DFT results

Calculations on CsCl-type ruthenium monosilicide with rSCAN yield a N(E) within ~0.4 eV of EF of 0.138 states/eV per atom.
Calculations on NiSnN2 (space group I-42d) with SevenNet-l3i5 (machine-learned potential) yield a heat of formation of 0.40 eV atom⁻¹.
Calculations on Ca2Mn2SbAsH2 (space group P21/m) (2 + 2 superlattice) with SevenNet-l3i5 (machine-learned potential) (remark: not the ground state) yield a compression modulus of 27 GPa.
Calculations on orthorhombic Mn2CoNi (space group #65) with PET-OMat-S (machine-learned potential) yield a heat of formation of 0.02 eV atom⁻¹.
Calculations on tetragonal Sc6In2CN (space group #123) (superlattice period 2 + 2) with PBEsol yield a heat of formation of -0.98 eV atom⁻¹.
Calculations on Heusler MnCo2Sn with SOGGA yield a volume per atom of 12.7 Å³/atom. In the lab, it shows a volume of 13.57 Å³/atom (diffraction).
With PET-OMat-S (machine-learned potential), we obtain for orthorhombic ordered CoAl0.5Ga0.5Ge (space group #26) (superlattice period 1 + 1) a compression modulus of 113 GPa.
With HSE06, we obtain for LaYAu2O4 (space group P-3m1) (1 + 1 superlattice) a computed band-gap energy of 3.73 eV.